Simulation summary

1. ordered Si0.5Ge0.375Sn0.125 [P3m1, no. 156]: HSE06 calculated band gap 0.4 eV
2. α-titanium [P63/mmc, no. 194], (10-10)-plane biaxial strain: +1.5%, cell clamped out of plane: r2SCAN calculated band gap 0.0 eV [expt.: unstrained Ti (P63/mmc): band gap = 0 eV (a metal, no gap)]
3. TaGaBa2O6 [Fm-3m, no. 225]: LDA (VWN) calculated band gap 3.9 eV
4. matlockite-type BaFCl [P4/nmm], +3.6% shear strain between [001] and [110]: r2SCAN calculated band gap 5.9 eV
5. CoSr2BaSi2O8 [P-3m1, no. 164]: HSE06 calculated band gap 4.3 eV
6. bismuth sulfide iodide [C2/m, no. 12]: r2SCAN+D3(BJ) calculated band gap 1.9 eV [expt.: BiSI (Pnma): band gap = 1.59 eV]
7. barium tin oxide [C2/m, no. 12]: r2SCANh+SOC calculated band gap 3.7 eV [expt.: BaSnO3 (perovskite, Pm-3m): band gap = 3.1 eV]
8. BaNiCuSi [P-6m2]: r2SCAN calculated band gap 0.0 eV
9. Ba2LaZrO6 [C2/m], -1.6% uniaxial strain along [010]: HSE06 calculated band gap 0.0 eV
10. MnAl [Pm-3m]: PBEsol+DMFT calculated band gap 0.0 eV
11. AlGa2AsSb2 [P3m1, no. 156], under uniaxial strain of +2.25% in the [0001] direction, other dimensions fixed: r2SCAN calculated band gap 0.0 eV
12. TiK2Cl2I4 [C2/m, no. 12]: r2SCAN calculated band gap 1.0 eV
13. AlTaTiC [P63mc, no. 186]: HSE06 calculated band gap 0.0 eV
14. PbCaKRbO4 [P2/m, no. 10]: r2SCAN calculated band gap 1.5 eV
15. CaBa2Se3 [P-3m1, no. 164], with the lattice vectors of Ba2CaTe3: HSE06 calculated band gap 3.0 eV
16. ordered W0.25Mo0.75Te2 [Imm2, no. 44], (010) in-plane biaxial strain of +3%: rVV10 calculated band gap 0.4 eV
17. NbRhGe [F-43m]: revM11 calculated band gap 5.9 eV
18. Ag2GeS3 [Cc, no. 9], (010)-plane biaxial strain: +1%, cell clamped out of plane: LDA calculated band gap 0.4 eV [expt.: unstrained Ag2GeS3 (Cmc21): band gap = 1.98 eV (optical absorption edge)]
19. La2S2Se [Immm, no. 71]: HSEsol calculated band gap 2.9 eV
20. Nb2ZnC [P63/mmc]: LAK calculated band gap 0.0 eV
21. ordered Mo0.5W0.5V4 [P-1, no. 2]: PBEsol calculated band gap 0.0 eV
22. NaCdIrH6 [F-43m], at 5 GPa: HSE06 calculated band gap 4.5 eV
23. Ga2Sc [P6/mmm, no. 191]: HSE03 calculated band gap 0.0 eV
24. RhAsTe [P213, no. 198], with the lattice vectors of RhAsSe: HSE06 calculated band gap 1.0 eV
25. Al5Ga2P4Sb3 [R3m, no. 160], (11-20) in-plane biaxial strain of +3%: PBEsol calculated band gap 0.0 eV
26. Mg2Zn3Se5 [R3m]: HSE06 calculated band gap 2.7 eV
27. SnCaTe2 [P4/mmm, no. 123]: r2SCAN calculated band gap 0.4 eV
28. Pb3SnC2Ge2 [Pmm2, no. 25], (001)-plane biaxial strain: +1.6%, cell clamped out of plane: HSE06 calculated band gap 0.0 eV
29. Ru5Ti [Amm2, no. 38]: HSE12s calculated band gap 0.0 eV
30. Ir3Ti2Mg [P4/mmm, no. 123]: PBEsol+DMFT calculated band gap 0.0 eV
31. CdSiN2 [I-42d, no. 122]: HISS+SOC calculated band gap 3.8 eV
32. Hf2ZrTi3N6 [C2/m], -1.6% uniaxial strain along [100]: PBEsol calculated band gap 0.0 eV